DFT-PBEsol gives Bi<sub>4</sub>GeSe<sub>3</sub> (P2/c, No. 13) an E<sub>f</sub> of -0.13 eV atom⁻¹.
SevenNet-0 (machine-learned potential) gives HgMg<sub>5</sub>S<sub>4</sub>Se<sub>2</sub> (P3m1, No. 156) a c<sub>44</sub> of 13.99 GPa, a ν<sub>H</sub> of 0.353, a longitudinal sound speed in the polycrystalline material of 4.509 km/s, an aggregate shear-wave velocity V<sub>S</sub> of 2.150 km/s and a Debye temperature from elastic wave velocities of 246.1 K.
HSE06+D3(BJ) predicts that alpha-O (-3% biaxial strain parallel to (100)) has a hole effective mass m<sub>h</sub>* harmonically averaged over directions of 4.456 m₀ and a maximum site-projected spin moment of 0.834 Bohr magnetons.
DSH gives AlH<sub>6</sub>LiTl<sub>2</sub> (Fm-3m, No. 225) a theoretical E<sub>g</sub> of 2.06 eV.
DFT-r2SCAN predicts that V4CuTe8 (F-43m) has a cell volume per atom of 25.5 A^3/atom.
PET-MAD-S 1.6 (machine-learned potential) predicts that Mg<sub>2</sub>NSc<sub>6</sub> (Fm-3m, No. 225) has a cell volume per atom of 20.9 A^3/atom.
HSE06+D3(BJ) gives C<sub>2</sub>N<sub>4</sub>O<sub>4</sub>Se<sub>3</sub> (C2/c, No. 15) an electron band mass of 2.00 m₀.
DFT-r2SCAN gives Al<sub>3</sub>As<sub>4</sub>In<sub>3</sub>P<sub>2</sub> (Cm, No. 8) (at 1 GPa) an electron band mass of 0.16 m₀.
mBEEF predicts that Hg7Al (Fm-3m) has a near-Fermi-level density of states (DOS, window half-width ≈ 0.2 eV) of 0.250 states/eV per atom.
SevenNet-l3i5 (machine-learned potential) gives CuO<sub>6</sub>SrTe (P-31m, No. 162) a bulk modulus B of 59 GPa.
SevenNet-l3i5 (machine-learned potential) predicts that FHMg (P4/nmm, No. 129) has an E<sub>f</sub> of -1.76 eV atom⁻¹.
DFT-r2SCAN predicts that Sc5P4S (I4/mmm) has a cell volume per atom of 18.6 A^3/atom.
HSEsol gives CuGe<sub>2</sub>MnSr (I-4m2, No. 119) (uniaxial [001] strain of +1%) a magnetic moment per atom of 0.83 μB per atom.
DFT-HSE06 gives Ba2Mg3Sb2O2 (I4/mmm) (on the lattice of Ba2Mn3Sb2O2) a theoretical E<sub>g</sub>^dir of 1.482 eV.
r2SCAN+D4 predicts that C4H4N8 (P21/c) (remark: doubtful) has a hole effective mass m<sub>h</sub>* harmonically averaged over directions of 3.144 m₀.
MACE-MPA-0+D3(BJ) (machine-learned potential) gives GeMgO<sub>3</sub> (P2<sub>1</sub>/m, No. 11) (uniaxial [010] strain of +3%) a cell volume per atom of 12.5 A^3/atom. In experiments on unstrained GeMgO3 (C2/c), the volume is 10.88 Å³/atom (293 K, diffraction).
LAK predicts that BaHfO<sub>8</sub>Sb<sub>2</sub> (C2/m, No. 12) (remark: doubtful) has a hole effective mass m<sub>h</sub>* harmonically averaged over directions of 3.670 m₀.
DFT-r2SCAN gives BaO<sub>8</sub>S<sub>2</sub>Zn (P-3, No. 147) a hole effective mass m<sub>h</sub>* harmonically averaged over directions of 1.840 m₀.
DFT-PBEsol predicts that Ge<sub>2</sub>MoNb<sub>2</sub> (P4/mbm, No. 127) has a cell volume per atom of 15.9 A^3/atom.
DFT-r2SCAN gives MnNi<sub>4</sub>Pt<sub>3</sub> (P4/mmm, No. 123) (remark: not the ground state) a magnetic moment per atom of 1.04 μB per atom.
DFT-PBEsol predicts that BaCrV2O8 (P-3m1) (on the lattice of BaMoV2O8) has a theoretical E<sub>g</sub> of 0.00 eV.
DFT-PBEsol predicts that Co<sub>5</sub>Ir<sub>2</sub>Pt<sub>3</sub> (P3m1, No. 156) (under biaxial strain of +2.25% in the (0001) plane, other dimensions fixed) (remark: doubtful) has a strain energy per atom of 23.62 meV/atom.
PET-OMat-S (machine-learned potential) predicts that CuPt<sub>5</sub>Zn<sub>4</sub> (P4/mmm, No. 123) has an E<sub>f</sub> of -0.49 eV atom⁻¹.
vdW-DF-cx gives Ag<sub>2</sub>MgS<sub>3</sub>SeZr (Pm, No. 6) an E<sub>f</sub> of -1.01 eV atom⁻¹.
MACE-MPA-0 (machine-learned potential) predicts that AlIr<sub>4</sub>Ru<sub>8</sub>TaTi<sub>2</sub> (Fmm2, No. 42) has a bulk modulus B of 270 GPa.
DFT-r2SCAN gives CoPd3 (R-3m) (at 10 GPa) a magnetic moment per atom of 0.75 μB per atom. Experimentally, CoPd3 (phase not stated) at ambient pressure has a saturation moment per atom of 0.85 μB (extrapolated to 0 K and infinite field, magnetic induction).
DFT-HSE06 predicts that Co<sub>2</sub>GePtSi<sub>2</sub> (Amm2, No. 38) has an E<sub>f</sub> of -0.14 eV atom⁻¹.
SevenNet-0 (machine-learned potential) gives Ce<sub>2</sub>GeIr (P2<sub>1</sub>/m, No. 11) (remark: without LO-TO splitting) a maximum zone-center phonon frequency (no LO-TO splitting) of 180 1/cm.
DFT-PBEsol gives WRu2Ga (P4/mmm) a Debye temperature from elastic wave velocities of 403.0 K.
DFT (LDA) gives Co<sub>2</sub>NiRu (Cm, No. 8) (+2.25% [100]/[010] shear strain) a theoretical E<sub>g</sub> of 0.00 eV.
DFT-r2SCAN gives Al<sub>4</sub>C<sub>6</sub>V<sub>3</sub> (R-3m, No. 166) a density ρ of 4.175 g/cm3, an average nearest-neighbour interatomic distance of 1.997 Å, a lattice parameter a of 3.171 Å, a unit-cell edge length c of 45.61 Å and an average V-site bond length (6 nearest neighbors) of 2.168 Å.
DFT (LDA) predicts that CdMgSe<sub>2</sub> (P3m1, No. 156) has an E<sub>f</sub> of -0.86 eV atom⁻¹.